α-MoO3 (Pnma) | PBE0 (remark: it relaxed far from the starting structure) | maximum Gamma-point phonon wavenumber with the LO-TO correction 1105 1/cm
delafossite CoPdO2 (R-3m) | DFT-r2SCAN | isotropic shear modulus 96.3 GPa | tensile modulus (isotropic) 253 GPa | effective isotropic Poisson ratio 0.314 | stiffness matrix element C11 349 GPa | stiffness matrix element C12 130 GPa | stiffness matrix element C13 138 GPa
IrSe2 (No. 62) | r²SCAN0 | lattice parameter a 20.909 Å | b-axis length 3.734 Å | unit-cell edge length c 5.934 Å; vs measured: a = 20.94, b = 3.74, c = 5.93 Å (diffraction, on the paper's own axes)
EuIrGe3 (No. 107) | AM05 | ΔHf -0.6 eV/atom
CsCl-type CsI (Pm-3m) | DFT-PBE | stiffness matrix element C33 21.2 GPa | stiffness matrix element C44 4.1 GPa | stiffness matrix element C66 4.1 GPa; vs measured: C44 = 6.29 GPa (CsCl type, single crystal, 298 K)
potassium red bronze (KMo3O9) | BLYP (remark: it relaxed far from the starting structure) | net magnetization 0.0 μB per atom
MgAl2O4 spinel (Fd-3m) | DFT (LDA) | bulk modulus 203 GPa; vs measured: bulk modulus = 197.9 GPa (cubic)
ErPt3 (No. 221) | MS2 | ΔHf -1.1 eV/atom; vs measured: formation enthalpy = -374.4 kJ/mol, or -0.9701 eV/atom (powder, direct synthesis calorimetry)
C16 Zr2Ni (I4/mcm) | optB88-vdW | spin moment at the Ni site 0.00 μB
Gd4GaSbS9 (Aea2) | B3LYP | lattice parameter a 13.764 Å | b-axis length 14.338 Å | unit-cell edge length c 14.571 Å; vs measured: a = 13.573, b = 13.896, c = 14.098 Å (293 K, diffraction, on the paper's own axes)
chalcopyrite CdGeAs2 | r²SCAN+rVV10 | isotropic shear modulus 30.9 GPa | tensile modulus (isotropic) 79.8 GPa | effective isotropic Poisson ratio 0.292 | stiffness matrix element C11 94.8 GPa | stiffness matrix element C12 49.2 GPa | stiffness matrix element C13 51.6 GPa; vs measured: shear modulus = 29.5 GPa, Young's modulus = 76.2 GPa, Poisson's ratio = 0.32, C11 = 98 GPa (single crystal), C12 = 59.6 GPa (tetragonal, single crystal, 298 K), C13 = 59.6 GPa (single crystal)
CsSbSe2 (No. 14), using the r2SCAN-rVV10 relaxed structure | G₀W₀@HSE06 | calculated minimum vertical gap between the valence and conduction bands 2.77 eV
hP12-WB2 (No. 194) | LAK | lattice parameter a 3.019 Å | unit-cell edge length c 14.085 Å; vs measured: a = 2.983, c = 13.879 Å (diffraction)
Co2TiSi (No. 225) | revPBE+D3 | volume per atom 11 Å^3/atom
tetragonal BiOBr | DFT-HSE06 (remark: the highest polar mode's) | TO(Γ) frequency 499 1/cm
ilmenite FeTiO3 (No. 148) | DFT-r2SCAN | isotropic shear modulus 70.9 GPa | tensile modulus (isotropic) 190 GPa | effective isotropic Poisson ratio 0.342 | stiffness matrix element C11 340 GPa | stiffness matrix element C12 162 GPa | stiffness matrix element C13 140 GPa